First-principles data

formula	space group	system	measured	theory	remark	result
pyrite-type ZnSe$_{2}$	Pa$\bar{3}$, No. 205	(110)-oriented surface, 4.4 Å thick film	-	DFT (PBEsol)	-	average nearest-neighbor distance 2.416 angstrom; separation of the film's two opposite outermost atomic planes 4.408 angstrom; shortest interatomic distance 2.396 angstrom
Cs2TiPCl	P-6m2	-	-	DFT (PBEsol)	-	ΔE$_{f}$ -0.78 eV per atom
ullmannite-type PdSbTe	-	-	-	optB86b-vdW	doubtful: it includes the strain energy of another functional's geometry	ΔE$_{f}$ -0.36 eV per atom
monoclinic Hf2SSeTe2	Cm	As substituting for S (AsS), 1 in 6	-	DFT-LDA	-	density of electronic states g(E) within roughly 0.4 eV on either side of the Fermi level 0.210 states/eV per atom
rock-salt LuN	-	(001)-oriented surface, 14.3 Å thick film	-	PBE+D3(BJ)	-	γ$_{surf}$ 1.65 J/m^2
GeSi3C3Sn	P3m1	(11-20) surface, 5.0 Å film	-	DFT (PBEsol)	-	work function 4.78 eV
CdCl$_{2}$	R$\bar{3}$m, No. 166	free-standing 2D crystal, 5-layer slab	bulk CdCl2 (R-3m): band gap = 6.4 eV (single crystal, near-normal-incidence reflectance)	HSE06@PBE	-	calculated minimum direct energy gap 4.955 eV
2H-WTe$_{2}$	-	-	-	vdW-DF-cx	-	V/N 24.8 A^3/atom
NiPtSi$_{2}$	Pmn2$_{1}$, No. 31	(010)-oriented surface, 5.4 Å thick film	-	DFT (PBEsol)	doubtful: it includes the strain energy of another functional's geometry	γ$_{surf}$ 2.06 J/m^2
zinc-blende AlP	-	-	-	DFT (PBEsol)	-	V/N 20.5 A^3/atom
WIrO4	Cmmm	neutral O vacancy (next to 2 Ir and 1 W), 24-atom cell	-	DFT (PBE)	-	density of electronic states g(E) within roughly 0.4 eV on either side of the Fermi level 0.349 states/eV per atom
Mo$_{2}$TiHfSi$_{4}$	Pm, No. 6	N$_{\mathrm{i}}$ (q = 0), 32-atom supercell	-	DFT (PBEsol)	-	density of electronic states g(E) within roughly 0.4 eV on either side of the Fermi level 0.550 states/eV per atom